Computed values

Task: estimate the r2SCAN meta-GGA result for PdVO4 [I41md, #109].
Answer: rms displacement along one axis at 298 K (Pd) 0.050 Å, rms displacement along one axis at 298 K (V) 0.082 Å and rms displacement along one axis at 298 K (O) 0.072 Å

Task: estimate the r2SCAN meta-GGA result for Ni9Pt2Cu [P4/mmm, #123].
Answer: field gradient Vzz (Pt) 0.60 ×10²¹ V/m² and field gradient's asymmetry (Pt) 0.00

Task: estimate the r2SCAN with spin–orbit coupling result for TaV6Ru5 [Immm, #71].
Answer: magnetic anisotropy constant 0.070 MJ/m³ and magnetic anisotropy energy 0.012 meV per magnetic atom

Task: estimate the r2SCAN meta-GGA result for Ag2MgAsS4 [I-4, #82].
Answer: shear modulus 6.5 GPa, Young's modulus 18.7 GPa, Poisson ratio 0.44, universal anisotropy index 0.56 and bulk over shear modulus 8.65

Q: What does r2SCAN with spin–orbit coupling give for negative charge carriers (e⁻) in tantalum trisulfide (TaS3) [P21/m, #11] (remark: The undoped crystal's own electrons and holes change the coefficient by 10 μV/K or more up to 10¹⁹ per cm³ at 300 K, up to 10²⁰ at 600 K and up to 10²⁰ at 900 K, and the second set's often at heavier doping and lower temperature too. Those values hang on the gap, and on giving electrons and holes the same relaxation time. r2SCAN usually makes a gap too narrow. HSE06 gives these bands a gap of 0.49 eV)?
A: The Seebeck coefficient at 900 K (doping 1e+18 per cm³) is -15 μV/K and the Seebeck coefficient at 900 K (doping 1e+19 per cm³) is -24 μV/K.

Task: estimate the r2SCAN meta-GGA result for 193Ir Mössbauer spectroscopy of Mg2CoIrP2 [Ibam, #72].
Answer: quadrupole splitting (Ir) -0.29 mm/s, field gradient Vzz (Ir) -1.66 ×10²¹ V/m² and field gradient's asymmetry (Ir) 0.93

Task: estimate the r2SCAN+rVV10 with HSE06 band edges result for SiO2 (110) (I-42d) contacted by Co2Si-type Ni2Ge (100) (remark: this method failed a lab check: a barrier's change between two metals on one substrate).
Answer: electron barrier 2.15 eV and hole barrier 5.68 eV

Task: estimate the r2SCAN with spin–orbit coupling result for SrCaTeSe [R3m].
Answer: undoped Seebeck coefficient with scattering by density of states (900 K) -42 μV/K

Task: estimate the HSE06 hybrid DFT result for a Zr_Sc center in AgScSe2 [P-3m1, #164] (remark: further charges may be stable).
Answer: transition level above valence band (+1/0) 1.32 eV and transition level below conduction band (+1/0) 0.20 eV

Q: What does r2SCAN with spin–orbit coupling give for CrMn3Co4 [I4/mmm]?
A: The orbital moments (spins along c, Cr) is -0.007 μB, the orbital moments (spins along a, Cr) is -0.012 μB and the orbital moments (spins along a, Co) is 0.050 μB.

Q: What does r2SCAN meta-GGA give for Na2PtIr2Se6 [C2/m, #12]?
A: The field gradient Vzz (Ir) is 10.3 ×10²¹ V/m² and the field gradient's asymmetry (Ir) is 0.24.

Q: What does r2SCAN+rVV10 give for CsAuI2Br2 [P21/c, #14]?
A: The field gradient Vzz (Au) is 7.75 ×10²¹ V/m² and the field gradient's asymmetry (Au) is 0.30.

Q: What does r2SCAN meta-GGA give for SrIrPtAl2 [P4/nmm]?
A: The quadrupole coupling size (Ir) is 597 MHz, the highest NQR line (Ir) is 299 MHz, the field gradient Vzz (Pt) is -9.28 ×10²¹ V/m² and the field gradient's asymmetry (Pt) is 0.00.

Task: estimate the r2SCAN0 result for C15 SmRh2.
Answer: formation energy -0.89 eV per atom
In the lab, it shows a formation enthalpy of -196.5 kJ/mol, or -0.6789 eV/atom (direct synthesis calorimetry at 1273 K).

Q: What does HSE06 hybrid DFT give for the N_O-Mg_Al complex in rhombohedral perovskite lanthanum aluminum oxide?
A: The transition level above valence band (+4/+3) is 0.14 eV, the transition level below conduction band (+4/+3) is 5.32 eV, the transition level above valence band (+3/+2) is 1.25 eV, the transition level below conduction band (+3/+2) is 4.22 eV, the transition level above valence band (-1/-2) is 2.24 eV and the transition level below conduction band (-1/-2) is 3.22 eV.

Task: estimate the r2SCAN meta-GGA result for YRhAgAu [Pmmm, #47].
Answer: field gradient Vzz (Au) 15.5 ×10²¹ V/m², field gradient's asymmetry (Au) 0.75, quadrupole coupling size (Au) 205 MHz and highest NQR line (Au) 112 MHz